Within DFT-PBEsol, Hf6ScLu7N14 in R-3, No. 148 is found to have a net spin moment of 0.00 μ_B/atom.

The (100) surface of Sn3Ag2PtNa3 in Pnma, No. 62 was studied in DFT-r2SCAN, where its surface energy σ equals 0.64 J/m^2.

Within DFT-r2SCAN, wurtzite CdO is found to have a formation enthalpy of -1.18 eV/atom. Experiment gives CdO (NaCl structure, Fm-3m) a formation enthalpy of -61 kcal/mol, or -1.32 eV/atom.

Within DFT-HSE06, Li2ZnSnS4 in Pc is found to have a calculated direct gap Eg^dir of 3.37 eV and a calculated energy gap including spin-orbit interaction of 3.35 eV. Experiment gives Li2ZnSnS4 (Pc) a band gap of 2.87 eV (powder, diffuse reflectance).